Computed values

[DFT-r2SCAN] CsK3Br4 (P-6m2): magnetic moment per atom = 0.00 μB per atom
[DFT-HSE06] ZnS (zinc sulphide) (Pmn21): computed E_gap = 3.46 eV [experiment: ZnS (sphalerite, F-43m): band gap 3.6 eV]
[r²SCANh] KTiCuAs2 (I-4m2): computed minimum vertical gap between the valence and conduction bands = 1.63 eV, crystal density = 4.36 g/cc
[DFT-r2SCAN] BiCuS2 (Cmc21): V/N = 22.3 Å^3/atom [experiment: BiCuS2 (Pnma): volume 21.81 Å³/atom (diffraction)]